compound	space group	case	functional	remark	result	experiment
monoclinic CoPt2NiAl4	Pm	-	SevenNet-l3i5 (machine-learned potential)	-	bulk modulus B 169 GPa	-
orthorhombic NaAuClI	Pmm2	-	PBE+D3(BJ)	-	m_h* (harmonic average over directions) 1.122 m₀	-
trigonal SnCdSe2	P3m1	-	HSE06	-	calculated min. direct gap 1.946 eV	-
AuCdIn8	C222	-	r²SCAN	-	N(E) within ~0.2 eV of E_F 0.428 states/eV per atom	-
tetragonal Ni8CO	P4/mmm	-	PBEsol	-	N(E) within ~0.2 eV of E_F 1.341 states/eV per atom; spin polarisation in the vicinity of the Fermi level -41.39 %; highest spin magnetic moment among all atomic sites 0.643 μ_B	-
tetragonal Ir5Sn7	I4mm	-3% biaxial strain in the (001) plane	WC	doubtful	N(E) within ~0.4 eV of E_F 0.329 states/eV per atom	-
monoclinic ordered Mg0.5Zn0.5Te	Cm	-	r²SCAN	-	E_f -0.80 eV/atom	-
CrNiAs	P-62m	-0.75% uniaxial strain along [11-20]	LDA	-	average Poisson strain 0.246 %	-
orthorhombic ordered AlP0.8Sb0.2	Imm2	-	revPBE+D3(BJ)	doubtful: it includes the strain energy of another functional's geometry	E_f -0.38 eV/atom	-
rhombohedral YSc2Ga2N5	R-3m	-	PET-MAD-S 1.6 (machine-learned potential)	without LO-TO splitting	highest-frequency Γ mode without LO–TO splitting 709 cm-1	-
trigonal LiNiO6Br	P312	-	PBE	doubtful	average distance from the Br site to its 6 nearest neighbors 1.823 angstrom	-
orthorhombic ordered Cd0.25Zn0.75S0.5Se0.5	Cmm2	+2.4% biaxial strain in the (100) plane, other dimensions held	PBE	-	electron band mass 0.10 m₀	-
orthorhombic TiTaAl4	Imma	+0.8% biaxial strain in the (100) plane	PBEsol	-	mean atomic volume 15.8 A^3/atom	-
HfWN2	P-6m2	+3% biaxial strain in the (0001) plane	r²SCAN	-	strain component in the direction normal to (0001) -2.791 %	-
GaAl2N3	P3m1	P3m1 order with 17% unlike pairs	PBE	doubtful: it includes the strain energy of another functional's geometry	relative energy taking the P3m1 atomic ordering with 33% unlike-species pairs as zero -1.103 meV/atom	-
cubic ordered CsI0.5Br0.5	Fm-3m	-1.6% biaxial strain in the (001) plane	SevenNet-0 (machine-learned potential)	without LO-TO splitting	highest-frequency Γ mode without LO–TO splitting 67 cm-1	-
Mo2SSe3	P3m1	+3.6% uniaxial strain along [0001]	r²SCAN	-	calculated energy gap 0.79 eV	-
monoclinic Hg2ZnTe3	C2	+2% biaxial strain in the (100) plane, other dimensions held	PBE0@PBE	-	calculated min. direct gap 1.796 eV	-
orthorhombic TiW2NbSi4	Pmm2	-	LDA	-	N(E) within ~0.2 eV of E_F 0.488 states/eV per atom	-
monoclinic ordered Sn0.25Ge0.25Si0.5O2	P2/m	-	SevenNet-0 (machine-learned potential)	-	E_f -2.02 eV/atom	-
monoclinic Cs2HgBr4 (dicesium mercury tetrabromide)	P21	-	PBEsol	-	electron band mass 0.46 m₀	-
cubic TiN (titanium(III) nitride)	Fm-3m	on the lattice of ZrN	PBEsol+SOC	-	N(E) within ~0.2 eV of E_F 0.565 states/eV per atom; mean magnitude of the group velocity on the Fermi surface 5.618 10⁵ m/s	-
Pb2Zn2TeSe3	Fmm2	-	LDA	-	electron band mass 0.27 m₀	-
rhombohedral ordered MnPS1.5Se1.5	R3	+1% biaxial strain in the (0001) plane	HSE06	-	calculated min. direct gap 2.632 eV; highest spin magnetic moment among all atomic sites 4.473 μ_B	unstrained MnPS1.5Se1.5 (alloy, layered rhombohedral, MnPSe3 type, R-3): ordered moment = 4.37 μB (for Mn, 15 K, neutron magnetic PDF)
monoclinic ordered MgGe0.5Sn0.5N2	Pc	+2% biaxial strain in the (001) plane, other dimensions held	PBE	-	mean NN distance 2.007 angstrom; minimum distance from N to its nearest neighbors 1.904 angstrom; longest center-to-vertex distance in the N coordination polyhedron 2.215 angstrom	-
orthorhombic ordered Si0.5Ge0.5	Pmm2	+3% biaxial strain in the (001) plane	LDA	doubtful	E_strain 16.82 meV/atom	-
tetragonal LiLaP2O7	I-4m2	-	revTPSS	doubtful	N(E) within ~0.4 eV of E_F 0.040 states/eV per atom	-
ScAlN2	Cm	+3% uniaxial strain along [001]	PET-OMat-S (machine-learned potential)	-	E_strain 2.203 meV/atom; σ (uniaxial, tension positive) 2.181 GPa	-
monoclinic In3Al3P2As4	Cm	+1.6% biaxial strain in the (010) plane	PBEsol	-	longest center-to-vertex distance in the As coordination polyhedron 2.652 angstrom; strain component in the direction normal to (010) -1.014 %	-
tetragonal Ca3PbF8	P4/mmm	+3.6% shear strain between [110] and [001]	PBE	-	electron band mass 1.39 m₀	-
monoclinic ZrTa4C5	C2/m	+2.4% biaxial strain in the (001) plane, other dimensions held	LDA	-	N(E) within ~0.2 eV of E_F 0.309 states/eV per atom	-
orthorhombic ordered W0.5Mo0.5	Ama2	+1.6% biaxial strain in the (010) plane	r²SCAN	-	longest center-to-vertex distance in the W coordination polyhedron 3.149 angstrom; strain component in the direction normal to (010) -1.406 %	-